DFT results

## BInN2 (P-6m2)
rev-vdW-DF2 results
lowest Γ-point phonon frequency excluding acoustic modes (imaginary reported as negative): -284.1 cm-1

## HfZr (P-6m2), (0001) biaxial strain, ε = +1%
r2SCAN results
mean atomic volume: 23.2 A^3/atom

## Hg2SSe (P3m1), using the Cd2SSe cell parameters
PBEsol results
mean NN distance: 2.554 Å
average of the 4 shortest interatomic distances from the Hg site: 2.583 Å

## CSnTi2 MAX phase, (0001) biaxial strain, ε = +1.6%
LDA results
mean atomic volume: 14.5 A^3/atom

## B2AlN3 (Cm)
PBEsol results
mean atomic volume: 7.4 A^3/atom

## AgNi2Sn (Fm-3m)
PBE results
bulk modulus B: 134 GPa

## Sc2BiAlO6 (R3)
MACE-MPA-0 (machine-learned potential) results
lowest Γ-point phonon frequency excluding acoustic modes (imaginary reported as negative): 108.2 cm-1

## As2GaIn (P3m1), (0001) biaxial strain, ε = +0.8%
GFN1-xTB (tight binding) results
remark: without LO-TO splitting
highest phonon wavenumber at q = 0 (without LO–TO splitting): 251 cm-1

## Al4AsP3 (Amm2)
PBE results
lowest Γ-point phonon frequency excluding acoustic modes (imaginary reported as negative): 86.60 cm-1
ε∞ (isotropic average): 8.432
n∞ (orientational average): 2.904

## AlInN3Y (P3m1), (0001) biaxial strain, ε = -3%
GW (G₀W₀@PBE) results
calculated minimum vertical band gap: 2.318 eV

## WTiCSi (R3m)
PET-MAD-S 1.6 (machine-learned potential) results
remark: without LO-TO splitting
highest phonon wavenumber at q = 0 (without LO–TO splitting): 650 cm-1

## Fe3Ge6HfMn3 (P2)
PET-OMat-S (machine-learned potential) results
bulk modulus B: 131 GPa

## gamma''-iron mononitride, +1.6% uniaxial deformation along [110], cell otherwise fixed
optB88-vdW results
calculated band gap: 0.00 eV

## dhcp aluminum (P63/mmc), (0001) biaxial strain, ε = +3%
r2SCAN results
lowest Γ-point phonon frequency excluding acoustic modes (imaginary reported as negative): 103.5 cm-1

## Sr2TiSnO6 (P4/mmm), P4/mmm order with 67% unlike pairs
PBE results
remark: doubtful: it includes the strain energy of another functional's geometry
energy per atom referenced to the Fm-3m atomic arrangement: 7.594 meV per atom

## TiSSe, sheet
rSCAN results
ionization energy: 6.51 eV

## BCuSe2 (P3m1)
PBEsol results
remark: doubtful: it includes the strain energy of another functional's geometry
enthalpy of formation: 0.09 eV/atom

## RuNi3Ge4 (Pm), +3.6% uniaxial strain along [001]
SevenNet-0 (machine-learned potential) results
remark: doubtful: it relaxed to a cell whose proportions differ from the given one's by over 8%
mean atomic volume: 14.1 A^3/atom

## marcasite-type nickel diantimonide
LDA results
mean atomic volume: 20.3 A^3/atom
experiment: volume = 19.00 Å³/atom (diffraction)

## BaMnSb2 (I4/mmm), at 1.5 gigapascals
PBE+U results
total magnetic moment per atom: 0.00 μB/atom

## MnP2Ru (P21/m), (100) biaxial strain, ε = -4.5%
PBEsol results
N(E) within ~0.2 eV of EF: 0.356 states/eV per atom
total energy per atom referenced to zero strain: 69.72 meV per atom
average in-plane stress (tensile positive): -21.42 GPa

## GeHfO4 (Cmmm), -2.4% uniaxial deformation along [001]
SevenNet-l3i5 (machine-learned potential) results
mean atomic volume: 11.1 A^3/atom
experiment: unstrained GeHfO4 (I41/a): volume = 10.34 Å³/atom (diffraction)

## Pb2TiSnO6 (Fm-3m)
PBE results
remark: without LO-TO splitting
highest phonon wavenumber at q = 0 (without LO–TO splitting): 765 cm-1

## MgHgSe2 (P-4m2)
PBE results
mean atomic volume: 28.8 A^3/atom